DFT results

Ca8Y7Bi8SbSe32 (C2/m); HSEsol; calculated VBM–CBM gap 1.60 eV
hexagonal Hf3 Sc1 (P63/mmc), spin polarisation off; DFT-r2SCAN; mass density 10.69 g cm⁻³; E_coh per atom 5.82 eV per atom; total DOS at the Fermi energy 0.622 per eV per atom
tetragonal Ag1 Al1 Se4 Zn2 (I-42m); DFT-r2SCAN; modulus of rigidity 24 GPa; modulus of elasticity in tension 64 GPa
rhombohedral Bi6 O12 Os1 (R-3); DFT-r2SCAN; incompressibility 75 GPa
CdBe4Te5 (I-4), (310) surface; DFT-r2SCAN; surface energy per unit area 0.47 J m⁻²
monoclinic Ag2 In2 S5 Zn1 (Cm); r²SCAN+rVV10; mass density 4.82 g cm⁻³; energy above the convex hull of competing phases 19 meV/atom; E_coh per atom 3.49 eV per atom
cubic B1 Li1 Si1 (F-43m); DFT-HSE06; calculated direct gap Eg^dir 3.14 eV
orthorhombic Gd4 Mo4 O11 (Pbam); r²SCAN+U; volume 13.6 A^3/atom; vs experiment: volume 12.93 Å³/atom (293 K, diffraction)
rhombohedral Ga3 O7 V1 (R3m); DFT-r2SCAN; formation energy per atom -2.20 eV per atom
trigonal Ag3 As2 Sr1 (P-3m1); r²SCAN+rVV10; formation energy per atom -0.38 eV per atom
orthorhombic CaHfO3; DFT-PBEsol; calculated VBM–CBM gap 4.43 eV
La2GaN3 (C2/c); DFT-HSE06; calculated VBM–CBM gap 2.63 eV
orthorhombic Al1 Ni2 Y2 (Immm), (112) surface plane, spin polarisation off; DFT-r2SCAN; vacuum work function 3.54 eV
tetragonal Co1 Nd2 Ru1 Si2 (P-4m2); DFT-r2SCAN; incompressibility 81 GPa
rhombohedral Al4 As4 Se1 Zn1 (R3m); r²SCAN+rVV10; mass density 4.04 g cm⁻³; energy above the convex hull of competing phases 3 meV/atom; E_coh per atom 3.81 eV per atom
tetragonal Sc1 Si2 (I41/amd); DFT-r2SCAN; modulus of rigidity 22 GPa; modulus of elasticity in tension 62 GPa
Ba6CeO8 (Fm-3m); r²SCAN+rVV10; volume 21.4 A^3/atom
cubic Mg4 Pr1 Y1 (F-43m); DFT-r2SCAN (remark: 4f moments left out); net spin moment 0.00 Bohr magnetons per atom
monoclinic ordered Cu2MgGeTe3.75S0.25 (Cm), (30-1) surface plane; DFT-r2SCAN (remark: may be polar); surface energy per unit area 0.40 J m⁻²
AlHf3N2 (P63/mmc); DFT-r2SCAN; incompressibility 193 GPa
MgAgZn (Cmcm), (130) surface; DFT-r2SCAN; surface energy per unit area 0.84 J m⁻²
wurtzite-stannite Cu2CdGeS4; r²SCAN, without spin-orbit coupling, over all directions; electron effective mass m* 0.17 m0
trigonal K4 O12 Zr5 (P-3m1); the study of doping limits (r²SCAN, against HSE06's band edges); n-type doping limit below the conduction band minimum -0.19 eV; Fermi-level limit for hole doping, measured upward from the top of the valence band 0.76 eV
orthorhombic PbO; G0W0 with spin-orbit coupling; calculated VBM–CBM gap 3.06 eV; vs experiment: band gap 2.67 eV (orthorhombic, 300 K, indirect)